Simulation summary

RhNiAl2 [P4/mmm] was studied in PET-OMat-S (machine-learned potential), where its volume equals 13 Å³ per atom.
Within MACE-MPA-0 (machine-learned potential), Mn6GaSn [P-6m2] (-1.6% uniaxial strain along [0001]) is found to have a volume of 13 Å³ per atom.
Within DFT (PBE), Cd4SSeTe2 [R3m] ((0001) in-plane biaxial strain of +1.5%) is found to have a volume of 33 Å³ per atom.
Within DFT (PBE), ZrSi2N4 [Pm] (+2% [100] uniaxial strain) is found to have a volume of 13 Å³ per atom.
TiCo [Pm-3m] was studied in DFT (LDA) (remark: doubtful), where its volume equals 12 Å³ per atom.
HfWO5 [Pm] was studied in DFT (PBEsol), where its volume equals 14 Å³ per atom.
BAlNSb [R3m] (pressurized to 4 GPa) was studied in DFT (PBEsol), where its volume equals 13 Å³ per atom.
Within revTPSS, ordered In0.5Al1.5O3 [R3] is found to have a volume of 10 Å³ per atom.
Within DFT (PBE), SrCeCuO4 [I4mm] is found to have a volume of 13 Å³ per atom.
Within SevenNet-l3i5 (machine-learned potential), NaBiHf2O6 [Fm-3m] is found to have a volume of 14 Å³ per atom.
Within DFT (PBE), PdNi3Ge4 [Pm] (at 5 GPa) is found to have a volume of 14 Å³ per atom.
In the lab, InAs (F-43m) shows a volume of 27.79 Å³/atom (diffraction). B1 indium arsenide was studied in PET-OMat-S (machine-learned potential), where its volume equals 24 Å³ per atom.